Simulation summary

Cr3Mo3Si2 [R-3] (+2% [1-100] uniaxial strain) was studied in r²SCAN, where its cell volume per atom equals 13.1 A^3/atom.
When unstrained ZrB2 (P6/mmm) is measured, the volume is 10.18 Å³/atom (diffraction). Within PET-OMat-S (machine-learned potential), AlB2-type ZrB2 (-3% [1-100] uniaxial strain) is found to have a cell volume per atom of 10.1 A^3/atom.